DFT results

PET-OMAD-S (machine-learned potential) run on InPt2YP in P4/nmm, No. 129 finished: mean atomic volume = 19.1 Å³/atom
r²SCAN+rVV10 run on In5P3As2 in R3m, No. 160 finished: calculated band gap = 0.59 eV [lab value: In5P3As2 (alloy, F-43m): band gap 0.93 eV (film, 4 K, photoluminescence)]
rev-vdW-DF2 run on GeBi4Te7 in P-3m1, No. 164 finished: mean atomic volume = 33.4 Å³/atom
PBEsol run on In2GaAs3 in P3m1, No. 156 finished: mean atomic volume = 26.4 Å³/atom
GW (G0W0@PBEsol) run on Mg3CdO4 in P-4m2, No. 115 finished: calculated smallest direct gap = 3.225 eV
PBE run on ZnPdMg2 in P4/mmm, No. 123, uniaxial strain ε = -2% along [110] finished: wavenumber of the lowest-lying optical phonon at the Brillouin zone centre (negative if imaginary) = 119.7 cm^-1
PBEsol+U run on clinopyroxene cobalt metagermanate, ferromagnetic finished: calculated band gap = 1.55 eV
optB88-vdW run on PtSnTe4 in P-3m1, No. 164 finished: density of states within about 0.2 eV of the Fermi energy = 0.511 states/eV per atom
SevenNet-l3i5 (machine-learned potential) run on MgMn2B2 in Cmmm, No. 65 (remark: without LO-TO splitting) finished: highest Γ-point phonon frequency = 871 cm^-1
TPSS run on TiWO4 in Cmmm, No. 65 (remark: doubtful: it includes the strain energy of another functional's geometry) finished: E_form = -2.40 eV atom⁻¹
r²SCAN+rVV10 run on Hf3N2 in R3m finished: mean atomic volume = 13.7 Å³/atom
MS2 run on Fe6LuGe3Si3 in P-6m2, No. 187 (remark: doubtful: it includes the strain energy of another functional's geometry) finished: E_form = -0.39 eV atom⁻¹
PBEsol run on stishovite (SiO2) in P42/mnm, at 2.5 GPa finished: calculated band gap = 5.45 eV [lab value: SiO2 (P42/mnm) at ambient pressure: optical gap 8.75 eV (single crystal, 290 K, optical absorption threshold)]
GFN1-xTB (tight binding) run on MoWS2Se2 in Pm, No. 6 finished: mean atomic volume = 18.2 Å³/atom
PBEsol run on NiCoGeSi in Pmn2_1, No. 31, under biaxial strain of -2.4% in the (001) plane finished: calculated band gap = 0.00 eV
PBE+D3 run on InTe in P63/mmc, -1.2% biaxial strain in the (0001) plane finished: wavenumber of the lowest-lying optical phonon at the Brillouin zone centre (negative if imaginary) = 21.44 cm^-1